Crystal & Space group & Method & Remark & Top optical phonon [cm-1] & lab value \\
\hline
rhombohedral BaTiO3 & R3m & PBEsol & without LO-TO splitting & 519 & highest zone-centre phonon = 522 cm⁻¹ (single crystal, Raman scattering) \\